Crystal, Symmetry, Case, Theory, Calculated minimum direct energy gap [eV], experiment
ScAlN2, C2/m, -1% uniaxial strain along [001], HSE06, 2.834, -
HfSi₅N₈, I4̄, uniaxial [001] strain of +0.8%, PBE0@PBE, 5.542, -
GaN, -, -, LDA, 1.974, "band gap = 3.39 eV (2H, 300 K)"
Mg₂ZnO₃, C2/m, -3% biaxial strain parallel to (001), PBE+D3, 3.139, -
SrPbTi2O6, P4mm, on the lattice of CaPbTi2O6, HSE06, 3.702, -
Mg2AsI, R3m, at 2 GPa, GW (G₀W₀@PBE), 1.753, -
cubic SrTiO₃, -, pressurized to 4.5 GPa, TASK, 3.090, "SrTiO3 (cubic perovskite, Pm-3m) at ambient pressure: smallest direct gap = 3.77 eV (single crystal, 300 K, spectroscopic ellipsometry)"
TaO₂F, P4/mmm, uniaxial [110] strain of +1.5%, PBE, 2.138, "unstrained TaO2F (perovskite-type with empty A site, Pm-3m): band gap = 4.1 eV (powder, diffuse reflectance)"